Within OFR2, Mg$_4$YCu$_2$ (R$\bar{3}$m, No. 166) (remark: doubtful: it includes the strain energy of another functional's geometry) is found to have an E$_f$ of -0.08 eV/atom.

Lanthanum substituting for yttrium (next to 3 N) in Y$_8$CN$_3$ (R$\bar{3}$m, No. 166) (1 out of 32) was studied in DFT-r2SCAN, where its energy of substitution equals 0.52 eV.

The (111) facet of Ti$_3$Ga (Pm$\bar{3}$m, No. 221) (11.5-Å-thick slab) was studied in r2SCAN+SOC, where its work function φ equals 4.28 eV.

Within HISS, VNi$_2$Zn$_3$ (P4/mmm, No. 123) is found to have a calculated bandgap of 0.00 eV.

Indium substituting for titanium in Mg$_2$ZrTiO$_6$ (P4mm, No. 99) (1 out of 4) was studied in DFT-HSE06, where its calculated widest band gap in the vicinity of the Fermi level equals 3.629 eV, its calculated gap between the highest occupied and lowest unoccupied levels equals 1.391 eV, its net μ$_{spin}$ per cell equals 1 μB and its maximum atom-resolved spin moment equals 0.746 μB.

RhCoPt$_2$ (R$\bar{3}$m, No. 166) was studied in DFT (LDA), where its net spin moment equals 0.54 Bohr magnetons per atom.

The (100) facet of RuCo$_2$CuAl$_4$ (I4/mmm, No. 139) (9.8-Å-thick slab) was studied in DFT-HSE06, where its net spin moment equals 0.27 Bohr magnetons per atom.

A neutral tungsten-on-molybdenum antisite (next to 6 Mo and 2 W) in WMo$_8$ (I4/mmm, No. 139) (27-atom supercell, W-rich conditions) was studied in PET-MAD-S 1.6 (machine-learned potential), where its formation energy E$_f$ equals 0.01 eV.

TaRh$_2$ (I4$_1$/amd, No. 141) was studied in DFT-HSE06, where its calculated bandgap equals 0.00 eV.

The (100) facet of SrMg$_2$Rh$_2$ (P4/mbm, No. 127) (3.9-Å-thick slab) was studied in DFT (LDA), where its calculated bandgap equals 0.00 eV.

Gold substituting for silver in WPd$_2$Ag (P4/mmm, No. 123) (12.5% Au-doped) was studied in DFT-PBEsol, where its D(E) averaged from about 0.4 eV below to about 0.4 eV above E$_F$ equals 0.539 states/eV per atom.

Within DFT (LDA), MgSc$_2$Br$_6$ (C2/m, No. 12) is found to have a D(E) averaged from about 0.4 eV below to about 0.4 eV above E$_F$ of 0.502 states/eV per atom.

Tin substituting for copper in Au$_2$CuAlTe$_4$ (I$\bar{4}$2m, No. 121) (1 out of 4) was studied in DFT-r2SCAN, where its D(E) averaged from about 0.4 eV below to about 0.4 eV above E$_F$ equals 0.451 states/eV per atom.

The (11$\bar{2}$0) facet of CaMg$_5$As$_4$ (P$\bar{3}$m1, No. 164) (6.4-Å-thick slab) was studied in r2SCAN+D4, where its ionization potential equals 4.68 eV.

Germanium substituting for gallium in Y$_2$IrGa$_3$ (P6$_3$/mmc, No. 194) (1 out of 18) was studied in r2SCAN+D3(BJ)-ATM+SOC, where its D(E) averaged from about 0.4 eV below to about 0.4 eV above E$_F$ equals 0.518 states/eV per atom.

Within DFT-PBEsol, SrZnO$_2$ (R$\bar{3}$m, No. 166) is found to have a volume of 18.6 Å3/atom. Measurements on SrZnO2 (Pnma) find a volume of 13.90 Å³/atom (diffraction).

Within DFT-HSE06, IrRh4In5 (P4/mmm) (remark: doubtful: it includes the strain energy of another functional's geometry) is found to have an E$_f$ of -0.57 eV/atom.

Within DFT-HSE06, a neutral oxygen interstitial defect in In$_2$Al$_3$N$_5$ (I$\bar{4}$m2, No. 119) (50-atom cell, chemical potentials of the pure elements) (remark: doubtful: it includes the strain energy of another functional's geometry) is found to have a formation energy E$_f$ of 0.53 eV.

Within DFT-r2SCAN, Zr substituting for La (site 3 of 3) in BaLa5Sb6 (C2/m) (1 in 15) is found to have an energy of substitution of 1.26 eV.

A neutral platinum-on-copper antisite in PtCu$_2$Al (P4/mmm, No. 123) (32-atom supercell) was studied in DFT-r2SCAN, where its D(E) averaged from about 0.4 eV below to about 0.4 eV above E$_F$ equals 0.333 states/eV per atom.

A neutral carbon-site vacancy (site 4 of 5) in HfZr$_3$WC$_5$ (R3m, No. 160) (30-atom supercell) was studied in DFT-r2SCAN, where its D(E) averaged from about 0.4 eV below to about 0.4 eV above E$_F$ equals 0.192 states/eV per atom.

Within r2SCAN+D3(BJ), neutral V_Se (next to 1 Mo and 2 Re) in Mo3ReS4Se4 (Pmm2) (24-atom cell, from the pure elements) is found to have a formation energy E$_f$ of 1.83 eV.

Within DFT-HSE06, the (010) surface of LaBiO2Se (P21/m) (4.1 Å film) is found to have an ionization potential of 5.18 eV.

Within WC, cadmium substituting for calcium in CaFeCoC$_2$ (I$\bar{4}$m2, No. 119) (1 out of 5) (remark: doubtful: it includes the strain energy of another functional's geometry) is found to have an energy of substitution of 3.08 eV.

The (100) facet of SrNi$_2$ZnF$_8$ (Cmmm, No. 65) (10.2-Å-thick slab) was studied in HSEsol, where its EA equals 4.44 eV.

Within DD-r2SCANH, a neutral Cl interstitial in CsMnBiCl6 (P312) (27-atom cell) (remark: doubtful) is found to have a calculated widest band gap in the vicinity of the Fermi level of 3.224 eV.

The (100) facet of Hg$_3$Zn$_2$Te$_5$ (C2, No. 5) (10.0-Å-thick slab) was studied in DFT-HSE06, where its EA equals 3.82 eV.

A neutral copper-site vacancy in Na$_2$CuAs (Cmcm, No. 63) (32-atom supercell) was studied in DFT-PBEsol (remark: doubtful), where its net μ$_{spin}$ per cell equals 0.206 μB and its maximum atom-resolved spin moment equals 0.025 μB.

Within DFT-HSE06, a neutral selenium-on-sulfur antisite in Li$_4$SSe (P4/mmm, No. 123) (48-atom cell, chemical potentials of the pure elements) (remark: doubtful: it includes the strain energy of another functional's geometry) is found to have a formation energy E$_f$ of 0.14 eV.

Within DFT-PBEsol, Rh$_2$ZnIn$_2$ (P4/mbm, No. 127) (remark: without LO-TO splitting) is found to have an ω$_{max}$(Γ) of 256 1/cm.

Within DFT-PBEsol, the (110) surface of Ca2MgPAs (Cmc21) (12.2 Å film) is found to have an ionization potential of 3.17 eV.

Within DFT-PBEsol, a neutral F interstitial in GaAl6P6As (R3m) (42-atom cell, from the pure elements) is found to have a formation energy E$_f$ of -2.13 eV.